First-principles data

tetragonal Zr2IrNi3Si4 (space group P-4m2, #115), biaxially strained by +1% in the (001) plane, cell otherwise fixed by DFT (PBEsol) => computed band gap 0.00 eV
PtPd3Fe4 (space group I4/mmm), spins alternating (001) planes by PBEsol+SOC => computed band gap 0.00 eV
powellite (calcium molybdate) by DFT (PBEsol) => computed band gap 3.38 eV; vs observed: band gap 4.5 eV (tetragonal scheelite, single crystal, optical absorption)
monoclinic Sc6SnGeS4 (space group C2/m, #12), under uniaxial strain of +2% in the [010] direction, other dimensions fixed by hybrid DFT (HSE06) => computed band gap 0.00 eV